{"formula": "C1 Hf3 N2 Ti1", "sg": "I4mm, No. 107", "xc": "HSEsol", "calculated band-gap energy [eV]": 0.00}
{"formula": "Al1 In1 N2", "sg": "R3m, No. 160", "case": "biaxially strained by +1.6% in the (10-10) plane", "xc": "DFT (LDA)", "calculated band-gap energy [eV]": 0.67, "observed": "Al0.5In0.5N (alloy, wurtzite, P63mc): optical gap = 2.56 eV (film, sputtered on sapphire, degenerate n-type 10^20-10^21 cm-3, Burstein-Moss shifted)"}
{"formula": "BeCu2GeTeSe3", "sg": "P1", "xc": "hybrid DFT (HSE06)", "calculated band-gap energy [eV]": 1.23}
{"formula": "LaMnSbO6", "sg": "P312", "case": "-3% biaxial strain in the (10-10) plane, other dimensions held", "xc": "DFT (PBEsol)", "calculated band-gap energy [eV]": 1.45}
{"formula": "La2CCl2", "sg": "P-3m1", "xc": "LDA+U", "calculated band-gap energy [eV]": 0.40}
{"formula": "Cd1 S1", "sg": "P63mc, No. 186", "xc": "DFT (LDA)", "calculated band-gap energy [eV]": 1.19, "observed": "Cd1 S1 (wurtzite, zincblende): band gap = 2.42 eV (300 K, direct)"}
{"formula": "Al7 As4 Sb3", "sg": "R3m, No. 160", "xc": "HISS", "calculated band-gap energy [eV]": 1.50, "observed": "Al7 As4 Sb3 (alloy, F-43m): band gap = 1.64 eV (film, photocurrent spectrum)"}
{"formula": "Cs2SnCl5I", "sg": "I4mm", "case": "on the lattice of Cs2GeCl5I", "xc": "hybrid DFT (HSE06)", "calculated band-gap energy [eV]": 2.82}